Simulation summary

Q: What does HSE06 give for HfSnS3Se (space group P3m1, trigonal) (+2.4% uniaxial strain along [1-100])?
A: The computed E_g (direct) is 2.144 eV.

Q: What does PBE0+D3(BJ)-ATM give for LaYAl2O6 (space group R32, rhombohedral) (+1.2% uniaxial strain along [11-20]) (remark: doubtful: the cells may differ in a second way, such as a distortion that only some of them made, so their differences needn't come from the stated change)?
A: The computed E_g (direct) is 6.588 eV.

Task: estimate the SCAN result for In2B3N5 (space group Fmm2, orthorhombic) (at 1 GPa).
Answer: computed E_g (direct) 2.784 eV

When NaBr (Fm-3m) is measured, the band gap is 7.1 eV.
Q: What does GW (G0W0@PBE) give for B2 sodium bromide?
A: The computed E_g (direct) is 5.962 eV.

Q: What does PBE+D3(BJ) give for K4SiCO6 (space group C2, monoclinic) (at 8 GPa)?
A: The computed E_g (direct) is 3.102 eV.

In the lab, MgTa2O6 (P42/mnm) shows an optical gap of 4.28 eV (at an unstated temperature, from the absorption edge in transmission, on a single crystal).
Q: What does HSE06@PBE give for MgTa2O6 (magnesium tantalate) (space group P42/mnm, tetragonal) (+3.6% uniaxial strain along [001], other dimensions held)?
A: The computed E_g (direct) is 4.739 eV.

Experimentally, BN (hexagonal (layered), P63/mmc) has a smallest direct gap of 6.42 eV (film, 300 K, photocurrent excitation spectroscopy).
Task: estimate the GFN1-xTB (tight binding) result for BN (boron nitride) (space group P-6m2, hexagonal) (+3% biaxial strain in the (0001) plane, other dimensions held).
Answer: computed E_g (direct) 3.746 eV

Task: estimate the optB88-vdW result for HgZn3Se2Te2 (space group Pmm2) (+1% biaxial strain in the (001) plane).
Answer: computed E_g (direct) 0.380 eV

Q: What does optB88-vdW give for CaSrHf2O6 (space group P4/mmm, tetragonal) (at 5 GPa)?
A: The computed E_g (direct) is 4.254 eV.

Q: What does LDA give for BaSrZr2O6 (space group P4/mmm)?
A: The computed E_g (direct) is 3.435 eV.

As measured, MgZnO2 (alloy, P63mc) has a band gap of 4.5 eV (film).
Task: estimate the HSE06@PBE result for MgZnO2 (space group P3m1, trigonal) (-2.4% biaxial strain in the (0001) plane).
Answer: computed E_g (direct) 3.106 eV

Task: estimate the PBE result for GeC4Si3 (space group P3m1, trigonal).
Answer: computed E_g (direct) 2.667 eV